{"compound": "FeGe2 (iron digermanide)", "space_group": "I4/mcm, tetragonal", "system": "+2.4% biaxial (110) strain at constant perpendicular cell length", "method": "DFT-r2SCAN", "net spin moment [Bohr magnetons per atom]": 0.62}
{"compound": "L12 CoPt3", "system": "strained +2.4% in shear between [110] and [001]", "observed": "unstrained Co0.25Pt0.75 (Pm-3m): saturation moment per atom 0.7 μB", "method": "DFT-r2SCAN", "net spin moment [Bohr magnetons per atom]": 0.77}
{"compound": "L12 CrNi3", "space_group": "Pm-3m, cubic", "system": "uniaxially strained by -2% along [001]", "method": "DFT-PBEsol", "net spin moment [Bohr magnetons per atom]": 0.54}
{"compound": "TiFe3CoAu", "space_group": "R3m, rhombohedral", "method": "DFT-r2SCAN", "remark": "doubtful", "net spin moment [Bohr magnetons per atom]": 1.33}
{"compound": "Ge2NiF6", "space_group": "P-3", "method": "rVV10+SOC", "net spin moment [Bohr magnetons per atom]": 0.22}
{"compound": "NaMnSb", "space_group": "P4/nmm", "method": "DFT-HSE06", "remark": "not the ground state", "net spin moment [Bohr magnetons per atom]": 1.67}
{"compound": "Zr6Cr3Ir2Pd", "space_group": "Cmmm, orthorhombic", "method": "DFT-HSE06", "net spin moment [Bohr magnetons per atom]": 0.33}
{"compound": "CsCl-type FeV", "system": "(001) in-plane biaxial strain of -2%", "observed": "unstrained FeV (CuZn type, Pm-3m): saturation moment per atom 0.49 μB (0 K, ordered state)", "method": "DFT-r2SCAN", "remark": "doubtful", "net spin moment [Bohr magnetons per atom]": 0.40}
{"compound": "MnVFe10", "space_group": "C2/m, monoclinic", "method": "DFT-PBEsol", "remark": "doubtful", "net spin moment [Bohr magnetons per atom]": 1.73}
{"compound": "VMnSi2", "space_group": "F-43m", "method": "DFT-r2SCAN", "remark": "doubtful", "net spin moment [Bohr magnetons per atom]": 0.21}
{"compound": "MnNi3Ga2", "space_group": "P-3m1, trigonal", "system": "+1.5% biaxial (0001) strain at constant perpendicular cell length", "method": "DFT (LDA)", "net spin moment [Bohr magnetons per atom]": 0.66}
{"compound": "Mg4Mn4Sn3Ge", "space_group": "I4mm", "method": "DFT-HSE06", "net spin moment [Bohr magnetons per atom]": 1.41}
{"compound": "PtNi3O6", "space_group": "R3", "method": "LDA+U", "net spin moment [Bohr magnetons per atom]": 0.00}
{"compound": "Ti3Rh", "space_group": "Fm-3m", "method": "PBEsol+SOC", "remark": "not the ground state", "net spin moment [Bohr magnetons per atom]": 0.40}
{"compound": "CoAuAg2", "space_group": "R3m, rhombohedral", "system": "constrained to the PtAuAg2 lattice", "method": "SOGGA", "net spin moment [Bohr magnetons per atom]": 0.44}
{"compound": "tetragonal rutile vanadium dioxide", "method": "MS2", "net spin moment [Bohr magnetons per atom]": 0.33}
{"compound": "NbCoPdSi2", "space_group": "I-4m2, tetragonal", "method": "DFT (LDA)", "net spin moment [Bohr magnetons per atom]": 0.04}
{"compound": "CsAuMnTe2", "space_group": "Cmme", "method": "r²SCAN+rVV10", "remark": "not the ground state", "net spin moment [Bohr magnetons per atom]": 1.00}
{"compound": "MgCo3Mn6O16", "space_group": "P3m1", "method": "r²SCAN0", "remark": "not the ground state", "net spin moment [Bohr magnetons per atom]": 1.04}
{"compound": "Fe3Si (triiron silicide)", "space_group": "Fm-3m, cubic", "system": "-2.4% uniaxial deformation along [001], cell otherwise fixed", "observed": "unstrained Fe3Si (Fm-3m): saturation moment per atom 1.2 μB (saturation magnetization)", "method": "DFT-HSE06", "net spin moment [Bohr magnetons per atom]": 2.01}
{"compound": "YNi", "space_group": "Pm-3m, cubic", "system": "constrained to the YPt lattice", "method": "r²SCAN+rVV10", "net spin moment [Bohr magnetons per atom]": 0.00}
{"compound": "Ti3HfCu2", "space_group": "P4/mmm", "system": "on the lattice of Sc3HfCu2", "method": "DFT-PBEsol", "net spin moment [Bohr magnetons per atom]": 0.21}
{"compound": "Fe2Co", "space_group": "Cmmm, orthorhombic", "method": "vdW-DF2", "net spin moment [Bohr magnetons per atom]": 2.29}
{"compound": "Ti3CrN4", "space_group": "Pm-3m, cubic", "method": "DFT-r2SCAN", "net spin moment [Bohr magnetons per atom]": 0.31}